Calculated properties

PdAuAg6 (P4/mmm) by EAM (force field) (remark: without LO-TO splitting) → maximum zone-center phonon frequency (no LO-TO splitting) 180 1/cm
Sn3Si5 (P-43m), on the lattice of Si5Ge3 by PET-OMAD-S (machine-learned potential) (remark: without LO-TO splitting) → maximum zone-center phonon frequency (no LO-TO splitting) 543 1/cm
YNbSe4 (P-4m2) by MACE-MPA-0 (machine-learned potential) (remark: doubtful; without LO-TO splitting) → maximum zone-center phonon frequency (no LO-TO splitting) 178 1/cm
In2BSb3 (P-3m1) by PET-OMat-S (machine-learned potential) (remark: without LO-TO splitting) → maximum zone-center phonon frequency (no LO-TO splitting) 310 1/cm
Mg6GaSb (P-6m2) by PET-OMAD-S (machine-learned potential) (remark: without LO-TO splitting) → maximum zone-center phonon frequency (no LO-TO splitting) 267 1/cm
CuAu-ordered GaAlN2, under biaxial strain of -0.5% in the (110) plane by DFT-PBE (remark: without LO-TO splitting) → maximum zone-center phonon frequency (no LO-TO splitting) 674 1/cm
indium gallium zinc oxide (R3m), under biaxial strain of -2.4% in the (0001) plane by DFT-PBEsol (remark: without LO-TO splitting) → maximum zone-center phonon frequency (no LO-TO splitting) 630 1/cm
LiCrRu2 (Fm-3m), under biaxial strain of -0.5% in the (001) plane by PET-MAD-S 1.6 (machine-learned potential) (remark: without LO-TO splitting) → maximum zone-center phonon frequency (no LO-TO splitting) 511 1/cm
InN (F-43m) by BLYP (remark: without LO-TO splitting) → maximum zone-center phonon frequency (no LO-TO splitting) 407 1/cm [experimental value: InN (F-43m): highest zone-centre phonon 457 cm⁻¹ (film, Raman scattering)]
Mg3SeTe2 (Imm2), +3% uniaxial strain along [100] by DFT-PBEsol (remark: without LO-TO splitting) → maximum zone-center phonon frequency (no LO-TO splitting) 276 1/cm
indium(II) telluride (P63/mmc) by PBE+D3(BJ) (remark: without LO-TO splitting) → maximum zone-center phonon frequency (no LO-TO splitting) 202 1/cm
CsLiTa2O6 (Pmm2) by SevenNet-0+D3(BJ) (machine-learned potential) (remark: doubtful: it relaxed to a cell whose proportions differ from the given one's by over 8%; without LO-TO splitting) → maximum zone-center phonon frequency (no LO-TO splitting) 880 1/cm